{"formula": "Ti2NbRhAl4", "sg": "Pmmm", "xc": "PBEsol+SOC", "average DOS within approximately ±0.2 eV of the Fermi level [states/eV per atom]": 0.693}
{"formula": "Sr2YLaIr", "sg": "P4/mmm", "xc": "HSE06", "average DOS within approximately ±0.2 eV of the Fermi level [states/eV per atom]": 0.821, "G_VRH [GPa]": 17.25, "Young's modulus (Voigt–Reuss–Hill average) [GPa]": 44.63, "elastic tensor component C11 [GPa]": 60.53, "elastic tensor component C12 [GPa]": 14.59, "elastic tensor component C13 [GPa]": 22.27}
{"formula": "Ag1 Sr2", "sg": "Pnnm", "case": "at 4 gigapascals", "xc": "HSE06", "remark": "doubtful: the k-mesh, or the interpolation on it, may be too coarse", "average DOS within approximately ±0.2 eV of the Fermi level [states/eV per atom]": 0.627}
{"formula": "Co2B", "sg": "I4/mcm", "case": "+1.6% biaxial strain in the (001) plane", "xc": "LDA", "average DOS within approximately ±0.2 eV of the Fermi level [states/eV per atom]": 1.177, "electron spin polarization in an energy window around EF [%]": -50.22, "maximum site-projected spin moment [Bohr magnetons]": 0.879, "experimental value": "unstrained Co2B (I4/mcm): ordered moment 0.764 μB (for Co, saturation magnetization)"}
{"formula": "trigonal BaSi2", "xc": "WC", "average DOS within approximately ±0.2 eV of the Fermi level [states/eV per atom]": 0.330, "mean magnitude of the group velocity on the Fermi surface [10⁵ m/s]": 5.668}
{"formula": "Cu2 Sc1", "sg": "P6/mmm", "case": "at the lattice parameters of ScZn2", "xc": "optB88-vdW", "average DOS within approximately ±0.2 eV of the Fermi level [states/eV per atom]": 0.752, "mean magnitude of the group velocity on the Fermi surface [10⁵ m/s]": 4.186}
{"formula": "Ge1 Zn1", "sg": "Cmc2_1", "xc": "LDA", "remark": "doubtful", "average DOS within approximately ±0.2 eV of the Fermi level [states/eV per atom]": 0.320}
{"formula": "Ni2C", "sg": "I4/mcm", "case": "at 8 GPa", "xc": "HSE06", "average DOS within approximately ±0.2 eV of the Fermi level [states/eV per atom]": 0.111}
{"formula": "O1 Ti6", "sg": "P-31m", "case": "biaxially strained by -1% in the (11-20) plane", "xc": "HSE06", "average DOS within approximately ±0.2 eV of the Fermi level [states/eV per atom]": 0.443, "E_strained − E_unstrained [meV atom⁻¹]": 2.768, "mean in-plane normal stress in the tension-positive convention [GPa]": -3.000}
{"formula": "Cu1 Ti3", "sg": "Pm-3n", "case": "at the lattice parameters of Ti3Au", "xc": "HSE06", "average DOS within approximately ±0.2 eV of the Fermi level [states/eV per atom]": 0.761}
{"formula": "Mo1 S1 Se3 Ti1", "sg": "P3m1", "case": "biaxially strained by +1.6% in the (0001) plane", "xc": "rVV10", "average DOS within approximately ±0.2 eV of the Fermi level [states/eV per atom]": 0.459, "E_strained − E_unstrained [meV atom⁻¹]": 6.103, "mean in-plane normal stress in the tension-positive convention [GPa]": 2.725}
{"formula": "Ce1 O1 Sb1 Ta1", "sg": "P4/nmm", "xc": "PBEsol+U", "average DOS within approximately ±0.2 eV of the Fermi level [states/eV per atom]": 1.691, "electron spin polarization in an energy window around EF [%]": 87.50, "maximum site-projected spin moment [Bohr magnetons]": 0.623}
{"formula": "Hg4 S1 Se2 Te1", "sg": "Cmmm", "case": "at the lattice parameters of Eu4SSe2Te", "xc": "HSE06", "average DOS within approximately ±0.2 eV of the Fermi level [states/eV per atom]": 0.549}
{"formula": "C2 N3 Ti2 W3", "sg": "P-6m2", "xc": "LDA", "average DOS within approximately ±0.2 eV of the Fermi level [states/eV per atom]": 0.549}
{"formula": "Fe4 Nb1 Ru1", "sg": "F-43m", "xc": "TM", "average DOS within approximately ±0.2 eV of the Fermi level [states/eV per atom]": 1.085, "electron spin polarization in an energy window around EF [%]": -22.77, "maximum site-projected spin moment [Bohr magnetons]": 1.751}
{"formula": "Ir1 Mo4 Pt3", "sg": "Cmm2", "xc": "vdW-DF-cx", "average DOS within approximately ±0.2 eV of the Fermi level [states/eV per atom]": 0.594}
{"formula": "TiMo2CN2", "sg": "P3m1", "xc": "PBEsol", "average DOS within approximately ±0.2 eV of the Fermi level [states/eV per atom]": 0.391, "electron spin polarization in an energy window around EF [%]": -5.42, "G_VRH [GPa]": 208.8, "Young's modulus (Voigt–Reuss–Hill average) [GPa]": 518.3, "elastic tensor component C11 [GPa]": 596.2, "elastic tensor component C12 [GPa]": 223.5}
{"formula": "Al1 Cu3 Zn2", "sg": "Cmmm", "xc": "SG4", "average DOS within approximately ±0.2 eV of the Fermi level [states/eV per atom]": 0.202}
{"formula": "AgLaZnIn2", "sg": "I-4m2", "xc": "r2SCAN+SOC", "average DOS within approximately ±0.2 eV of the Fermi level [states/eV per atom]": 0.398}
{"formula": "SrCa2Ag", "sg": "P4mm", "xc": "r2SCAN", "average DOS within approximately ±0.2 eV of the Fermi level [states/eV per atom]": 0.939, "mean magnitude of the group velocity on the Fermi surface [10⁵ m/s]": 3.717, "Drude plasma energy ħω_p averaged over directions [eV]": 3.704, "in-plane Drude plasma frequency [eV]": 3.577, "c-axis Drude plasma frequency [eV]": 3.946, "direction-averaged ρλ [10⁻¹⁶ Ω m²]": 18.43}
{"formula": "Ge2 Hf1 Mo2 Zr1", "sg": "I4mm", "xc": "r2SCAN+SOC", "average DOS within approximately ±0.2 eV of the Fermi level [states/eV per atom]": 0.493}
{"formula": "Sc4As3S", "sg": "Cmmm", "case": "-2% biaxial strain in the (001) plane", "xc": "MS-PBEl", "average DOS within approximately ±0.2 eV of the Fermi level [states/eV per atom]": 0.219}
{"formula": "Al1 P1 Ru2", "sg": "P4/mmm", "xc": "rev-vdW-DF2", "average DOS within approximately ±0.2 eV of the Fermi level [states/eV per atom]": 0.174, "mean magnitude of the group velocity on the Fermi surface [10⁵ m/s]": 7.757}
{"formula": "PdSn", "sg": "P63/mmc", "xc": "r2SCAN", "average DOS within approximately ±0.2 eV of the Fermi level [states/eV per atom]": 0.455, "mean magnitude of the group velocity on the Fermi surface [10⁵ m/s]": 8.711}
{"formula": "NiZnGe", "sg": "Imma", "xc": "HSE06", "average DOS within approximately ±0.2 eV of the Fermi level [states/eV per atom]": 0.406}
{"formula": "Sc4PAs3", "sg": "Cmmm", "case": "+1.5% uniaxial strain along [010]", "xc": "PBEsol", "average DOS within approximately ±0.2 eV of the Fermi level [states/eV per atom]": 0.137, "E_strained − E_unstrained [meV atom⁻¹]": 2.735, "uniaxial stress σ (positive in tension) [GPa]": 2.909}
{"formula": "Au1 Mg4 Rh1", "sg": "P4/mmm", "xc": "r2SCAN+SOC", "average DOS within approximately ±0.2 eV of the Fermi level [states/eV per atom]": 0.248}
{"formula": "Se2 V1", "sg": "R-3m", "case": "at the lattice parameters of TaSe2", "xc": "r2SCAN+D3(BJ)", "average DOS within approximately ±0.2 eV of the Fermi level [states/eV per atom]": 0.527, "mean magnitude of the group velocity on the Fermi surface [10⁵ m/s]": 1.656, "electron spin polarization in an energy window around EF [%]": 84.91, "maximum site-projected spin moment [Bohr magnetons]": 1.364}
{"formula": "Al2 As2 In1 N1", "sg": "Cm", "case": "at 12 gigapascals", "xc": "HSE06", "average DOS within approximately ±0.2 eV of the Fermi level [states/eV per atom]": 0.021}
{"formula": "Al2 Ga1 Ge2 Ir1 Sc3", "sg": "Amm2", "xc": "PBEsol", "average DOS within approximately ±0.2 eV of the Fermi level [states/eV per atom]": 0.283, "G_VRH [GPa]": 77.84, "Young's modulus (Voigt–Reuss–Hill average) [GPa]": 190.6, "isotropic Poisson ratio (VRH)": 0.224, "longitudinal sound speed in the polycrystalline material [km s⁻¹]": 5.830, "speed of sound (shear waves, polycrystal) [km s⁻¹]": 3.476}
{"formula": "Cu1 Ga2 Pd3", "sg": "P4/mmm", "xc": "LAK", "average DOS within approximately ±0.2 eV of the Fermi level [states/eV per atom]": 0.392}
{"formula": "1T-PdSe2", "case": "+2% axial strain in the [0001] direction", "xc": "LDA", "average DOS within approximately ±0.2 eV of the Fermi level [states/eV per atom]": 0.410, "mean magnitude of the group velocity on the Fermi surface [10⁵ m/s]": 5.880, "E_strained − E_unstrained [meV atom⁻¹]": 1.595, "uniaxial stress σ (positive in tension) [GPa]": 1.330}